DFT results

1. MoMn2O6 (P42/mnm): PBE+U net moment 0.89 μB/atom
2. Al5BAs6 (P3m1): DFT-PBEsol (remark: doubtful: the gap is so narrow that the bands may be crossed or inverted) calculated smallest direct gap 0.143 eV
3. CuBiO2 (P4mm): DFT-PBE energy of formation -0.70 eV/atom
4. CrTaO4 (Pmn21): DFT-PBEsol (remark: without LO-TO splitting) top optical phonon 740 cm-1
5. BiPtY (F-43m): DFT-PBE lowest optical phonon at the zone centre (negative if imaginary) 107.9 cm⁻¹
6. Ga2CoFe (P21): SevenNet-l3i5 (machine-learned potential) shear modulus (Hill average) 27.07 GPa, Young's modulus (Hill average) 75.36 GPa, Poisson's ratio (Hill average) 0.392, longitudinal speed of sound in a polycrystal 4.333 km/s, transverse speed of sound in a polycrystal 1.826 km/s, elastic Debye temperature 261.4 K
7. AlS (P63mc): r²SCAN+D3(BJ)-ATM hole mass (harmonic mean over directions) 0.720 m_e
8. rhombohedral GeTe: HSE06@PBE calculated band gap 0.65 eV; vs experimental value: band gap = 0.6 eV (distorted rock salt)
9. Mn2KCsF8 (P4/n): DFT (r2SCAN) largest spin moment on one atom 3.780 μB
10. CuAu-ordered GaAlN2 (P-4m2), +1.5% uniaxial strain along [001]: DFT-PBE (remark: without LO-TO splitting) top optical phonon 672 cm-1
11. WMnO4 (Cmmm), spins alternating (001) planes: DFT-PBEsol volume 10.7 Å³/atom; vs experimental value: WMnO4 (P2/c): volume = 11.58 Å³/atom (diffraction)
12. ScP (P63/mmc): DFT-PBE (remark: doubtful: it includes the strain energy of another functional's geometry) energy of formation -1.46 eV/atom; vs experimental value: ScP (Fm-3m): formation enthalpy = -343 kJ/mol (298 K, Knudsen effusion at 1767-2209 K)
13. Mn6O5F7 (C2): PBE+U lattice constant a 9.527 Å, lattice constant b 6.348 Å, lattice constant c 7.946 Å, β of the conventional cell 116.0 °
14. NiBr2 (P-3m1), started as octahedral (1T): PET-OMat-S (machine-learned potential) (remark: doubtful: it includes the strain energy of another functional's geometry) energy of formation -0.52 eV/atom; vs experimental value: formation enthalpy = -212 kJ/mol (CdI2 type)
15. 4H-SiC (P63mc), at 2.5 GPa: DFT-PBEsol volume 10.2 Å³/atom; vs experimental value: SiC (51-layer polytype, R3m) at ambient pressure: volume = 10.34 Å³/atom (diffraction)
16. SnSi2C3 (P3m1): DFT-PBE lattice constant a 3.266 Å, lattice constant c 8.053 Å, density 4.706 g/cm³, mean distance to the nearest neighbour 1.929 Å